Simulation summary

ScTi5N6 (space group C2/m, #12) by r2SCAN -> formation energy from the elements -2.0 eV atom⁻¹
K2CdGeO4 (space group Pca21, #29) by r²SCAN+rVV10 -> formation energy from the elements -1.8 eV atom⁻¹
CuAlGe2As4 (space group I-4, #82) by r2SCAN -> formation energy from the elements -0.2 eV atom⁻¹
GaSCl (space group P3m1, #156) by r²SCAN+rVV10 -> formation energy from the elements -1.1 eV atom⁻¹
LiRuO2 (space group Fd-3m) by SCAN -> formation energy from the elements -1.5 eV atom⁻¹
CsCu3S2 (space group P-3m1, #164) by r2SCAN -> formation energy from the elements -0.6 eV atom⁻¹
orthorhombic BaSi2 (space group Pnma) by r2SCAN -> formation energy from the elements -0.5 eV atom⁻¹ [experimental value: formation enthalpy -140 kJ/mol (powder, Knudsen effusion vapour pressures)]
Co3SnGe2 (space group P6/mmm, #191) by r2SCAN -> formation energy from the elements -0.1 eV atom⁻¹
Ta7Nb11Te24 (space group P2/m, #10) by rev-vdW-DF2 -> formation energy from the elements -0.3 eV atom⁻¹
Al6Sb4Te3 (space group R3, #146) by r²SCAN+rVV10 -> formation energy from the elements -0.3 eV atom⁻¹
Os8Ga4Sn3Ge6 (space group C2/c, #15) by r2SCAN -> formation energy from the elements 0.0 eV atom⁻¹
Ta4C3SCl (space group R3m, #160) by r2SCAN -> formation energy from the elements -0.9 eV atom⁻¹
Tb4Ga2O9 (space group P21/c, #14) by r2SCAN -> formation energy from the elements -3.3 eV atom⁻¹
Ti3TaFe2NiIrAs4 (space group P2221, #17) by r2SCAN -> formation energy from the elements -0.7 eV atom⁻¹
NiW2S6 (space group P-3m1, #164) by r²SCAN+rVV10 -> formation energy from the elements -0.7 eV atom⁻¹
Al2Ge7Se (space group I-4m2, #119) by r²SCAN+rVV10 -> formation energy from the elements -0.1 eV atom⁻¹